Calculated properties

According to PBE+D3(BJ), Bi2 Mg2 Sr1 (P-3m1, no. 164) has a calculated minimum direct energy gap of 0.554 eV.

According to PBE0@PBE, ordered Mg₀.₅Zn₀.₅O (R-3m, no. 166) (-4.5% biaxial strain parallel to (0001)) has a calculated minimum direct energy gap of 5.851 eV. In experiments on Mg0.5Zn0.5O (alloy, P63mc), the band gap is 4.5 eV (film).

According to hybrid DFT (HSE06), SiGe (P-3m1) (remark: doubtful: the step to a band edge, which was taken from another method's bands, may not hold here) has a calculated minimum direct energy gap of 1.014 eV.

According to HSE06@PBE, Al1 Na3 P2 (C2/c, no. 15) ((001) plane strained biaxially by -4.5%, remaining dimensions unchanged) has a calculated minimum direct energy gap of 2.706 eV.

At the PBE+D3 level, CsRbPb2Sn2O7 (P3) (+3% uniaxial strain along [1-100], other dimensions held) (remark: doubtful: the cells may differ in a second way, such as a distortion that only some of them made, so their differences needn't come from the stated change) shows a calculated minimum direct energy gap of 2.806 eV.

At the hybrid DFT (HSE06) level, Ca1 O6 Sr1 Ti2 (I-42m, no. 121) (-1.2% biaxial strain parallel to (001)) shows a calculated minimum direct energy gap of 3.702 eV.

According to hybrid DFT (HSE06), ZrSiO4 (Cmmm) has a calculated minimum direct energy gap of 3.092 eV.

According to HSE06@PBE, cubic LaAlO₃ (Pm-3m, no. 221) (-2.4% biaxial strain parallel to (111)) has a calculated minimum direct energy gap of 5.234 eV. Measurements on unstrained LaAlO3 (perovskite, R-3c) find a band gap of 5.6 eV.

According to hybrid DFT (HSE06), C1 Zr1 (F-43m, no. 216) (keeping the TiC lattice) has a calculated minimum direct energy gap of 1.018 eV.

According to PW91, Nb1 O10 Ta1 V2 (Pm, no. 6) (+1.12% [010]/[100] shear strain) has a calculated minimum direct energy gap of 1.797 eV.

According to HSE06@PBE, H6 Hf3 O4 Pb1 (Fm-3m, no. 225) (12 GPa) has a calculated minimum direct energy gap of 2.753 eV.

At the PBE0@PBE level, As1 Ga1 In1 P1 (Cm, no. 8) (uniaxial strain ∥ [010]: +0.75%) shows a calculated minimum direct energy gap of 1.792 eV.